Compound; Space group; System; experimental value; Functional; Remark; Result
tetragonal Zn2ZrTi; P4mm; -; -; r2SCAN+rVV10; -; formation enthalpy -0.16 eV atom⁻¹
ScAl4N5; I-4m2; -; -; LDA; -; harmonic mean of the directional hole effective masses 1.305 m₀
orthorhombic BaPtCdSn2; Imm2; -; -; PBEsol; -; "DOS near EF (about ±0.2 eV) 0.457 states/eV per atom; polycrystalline shear modulus in the Voigt-Reuss-Hill approximation 22.95 GPa; isotropic Young's modulus in the Voigt–Reuss–Hill (VRH) scheme 61.60 GPa; VRH Poisson's ratio 0.342; polycrystalline longitudinal sound velocity 3.316 km/s; S-wave velocity of the polycrystalline material 1.624 km/s"
orthorhombic InAlAsSb; Pmm2; -; -; GLLB-SC; -; calculated band gap 0.61 eV
tetragonal SrYNO; P4/mmm; -; -; PBEsol; -; CBM effective mass 0.22 m₀
tetragonal Li2Mg2SbP; P4mm; -; -; r2SCAN; doubtful; harmonic mean of the directional hole effective masses 0.370 m₀
monoclinic Sb2Te2S; C2/m; -; -; r2SCAN+D3(BJ); -; calculated band gap 0.29 eV
trigonal CGe4Si; P3m1; -; -; HSE06; -; DOS near EF (about ±0.2 eV) 0.054 states/eV per atom
orthorhombic La2AgAu3Si4; C222; -; -; r2SCAN; -; Au–neighbour distance averaged over the 4 closest atoms 2.587 Å
rhombohedral Ba3SeO6; R-3; -; -; HSE06+BSE; -; "lowest direct exciton binding energy 1.094 eV; refractive index at 589 nm including excitonic effects 2.041"
trigonal SnMn2S6; P-3m1; at the lattice parameters of TiMn2S6; -; r2SCAN+rVV10; -; total magnetic moment per atom 0.67 Bohr magnetons per atom
Hf2TiS6; P-3m1; -; -; DD-RSH-CAM; -; calculated band gap 1.53 eV
trigonal Ga5AlP3Sb3; P3m1; -; -; r2SCAN; -; mean atomic volume 24.4 Å³ per atom
cubic Zn2Ge; Fm-3m; -; -; r2SCAN+D3(BJ)-ATM; -; DOS near EF (about ±0.4 eV) 0.190 states/eV per atom
AgAlO2; P63/mmc; -1.5% biaxial strain in the (11-20) plane; unstrained AgAlO2 (3-layer polytype, R-3m): highest zone-centre phonon = 711 cm⁻¹ (powder, Raman); PBEsol; without LO-TO splitting; highest Γ-point phonon frequency 804 cm⁻¹
La4O; Pm-3m; -; -; MACE-MPA-0 (machine-learned potential); -; frequency of the lowest Γ-point optical mode (negative values denote imaginary frequencies) 70.13 cm⁻¹
monoclinic Sc4AsSbPBi; P2/m; -; -; HSE06; -; calculated band gap 0.00 eV
rhombohedral Pb2Sn2S3Se; R-3m; uniaxial [0001] strain of -4.5%; -; r2SCAN+rVV10; -; "total energy per atom referenced to zero strain 8.410 meV per atom; uniaxial stress (tension positive) -2.182 GPa"
Cu3PS4; Pmn21; +1.6% biaxial strain in the (001) plane; -; optB88-vdW; -; calculated band gap 0.89 eV
monoclinic Sn2Si2CGe3; Cm; -; -; PBEsol; -; mean atomic volume 21.3 Å³ per atom
GeSi3; P2/m; -; -; r2SCAN; -; "unit-cell parameter a 6.727 Å; b 3.887 Å; c 6.729 Å; calculated density 3.141 g/cm^3; average nearest-neighbor distance 2.364 Å; conventional unit cell angle β 109.5 deg"
CaTl2I4; C2/m; at 2 GPa; -; LDA; -; mean atomic volume 33.7 Å³ per atom
tetragonal AuAlSe2; P-4m2; -; -; rev-vdW-DF2; -; formation enthalpy -0.30 eV atom⁻¹
PdGaSn; F-43m; -; -; r2SCAN; -; "unit-cell parameter a 6.212 Å; calculated density 8.171 g/cm^3; average nearest-neighbor distance 2.690 Å; Ga–neighbour distance averaged over the 4 closest atoms 2.690 Å"